Computed values

TaFeCoSi (F4̄3m) / DFT (PBEsol) / volume: 12.2 Å³/atom
MnP-type PtGe, biaxial ε_∥ = +1.5%, (100) plane / SevenNet-0 (machine-learned potential) / volume: 17.0 Å³/atom; vs experimental value: unstrained PtGe (Pnma): volume = 16.08 Å³/atom (diffraction)